DFT results

| Crystal | Space group | Theory | Remark | Result | observed |
|---|---|---|---|---|---|
| pyrargyrite (Ag3SbS3) | R3c | DFT-HSE06 | - | computed min. direct gap 2.32 eV; computed band-gap energy (incl. SOC) 1.64 eV; computed minimum direct band gap with spin-orbit coupling 2.18 eV | band gap = 1.77 eV (single crystal, thermal gap from intrinsic conductivity, conductivity vs temperature) |
| Y2GeCl2 | R-3m | r2SCAN+rVV10 | - | computed min. direct gap 0.76 eV | - |
| UNpCl6 | R-3 | r2SCAN+U | - | computed min. direct gap 1.53 eV; computed band-gap energy (incl. SOC) 1.43 eV | - |
| K3CdF6 | P-1 | DFT-HSE06 | - | computed min. direct gap 0.96 eV | - |
| Sr2Pb2SmCu3O8 | P4/mmm | DFT-HSE06 | 4f levels left out | computed min. direct gap 2.24 eV; computed band-gap energy (incl. SOC) 2.19 eV | - |
| BiMnO3 | Pnma | DFT-HSE06 | - | computed min. direct gap 1.67 eV; computed band-gap energy (incl. SOC) 1.63 eV | BiMnO3 (monoclinic distorted perovskite, C2/c): band gap = 0.9 eV (powder, soft X-ray emission and absorption) |
| K4HfO4 | P-1 | DFT-HSE06 | - | computed min. direct gap 4.42 eV; computed band-gap energy (incl. SOC) 4.36 eV; computed minimum direct band gap with spin-orbit coupling 4.42 eV | - |
| Ag2ZnSnTe4 | I-4 | DFT-HSE06 | - | computed min. direct gap 0.88 eV; computed band-gap energy (incl. SOC) 0.65 eV; computed minimum direct band gap with spin-orbit coupling 0.65 eV | - |
| RbMnBrCl2 | R-3m | DFT-HSE06 | - | computed min. direct gap 5.11 eV | - |
| LiSm2MnS5 | Cmc21 | DFT-HSE06 | 4f levels left out | computed min. direct gap 1.04 eV | - |
| Na2CeAcTe4 | P2/m | r2SCAN+rVV10 | - | computed min. direct gap 1.06 eV; computed band-gap energy (incl. SOC) 1.00 eV | - |
| Rb2Ag2BaI6 | C2/m | r2SCAN+rVV10 | - | computed min. direct gap 3.07 eV; computed band-gap energy (incl. SOC) 2.79 eV | - |
| NaAlGe2O6 | C2/c | DFT-HSE06 | - | computed min. direct gap 5.52 eV; computed band-gap energy (incl. SOC) 5.49 eV | - |
| KTlCu2Cl6 | R-3 | DFT-HSE06 | - | computed min. direct gap 1.28 eV; computed band-gap energy (incl. SOC) 1.19 eV; computed minimum direct band gap with spin-orbit coupling 1.22 eV | - |
| RhSbO4 | Imma | DFT-HSE06 | - | computed min. direct gap 3.50 eV; computed band-gap energy (incl. SOC) 3.30 eV; computed minimum direct band gap with spin-orbit coupling 3.49 eV | - |
| CaAuScTe3 | P21/m | DFT-HSE06 | - | computed min. direct gap 0.63 eV; computed band-gap energy (incl. SOC) 0.41 eV; computed minimum direct band gap with spin-orbit coupling 0.51 eV | - |
| BaEu2I6 | P-31m | DFT-HSE06 | - | computed min. direct gap 3.46 eV; computed band-gap energy (incl. SOC) 3.13 eV | - |
| BaAgP | Cmcm | DFT-HSE06 | - | computed min. direct gap 0.65 eV; computed band-gap energy (incl. SOC) 0.64 eV | - |
| CaFe2O4 | Cmcm | DFT-HSE06 | - | computed min. direct gap 3.31 eV | CaFe2O4 (Pnma): band gap = 1.9 eV (p-type) |
| C10H10Br6N2O2U | P-1 | DFT-HSE06 | - | computed min. direct gap 3.69 eV; computed band-gap energy (incl. SOC) 3.30 eV; computed minimum direct band gap with spin-orbit coupling 3.32 eV | - |
| MgMn2GaO6 | P1 | DFT-HSE06 | - | computed min. direct gap 1.53 eV | - |
| C9H12BrN3O4S | P-1 | r2SCAN+rVV10 | - | computed min. direct gap 2.83 eV | - |
| CaCo2O2(PO4)2 | Fddd | DFT-HSE06 | - | computed min. direct gap 1.54 eV | - |
| Cs2LiGaF6 | P-3m1 | DFT-HSE06 | - | computed min. direct gap 8.81 eV; computed band-gap energy (incl. SOC) 8.81 eV | - |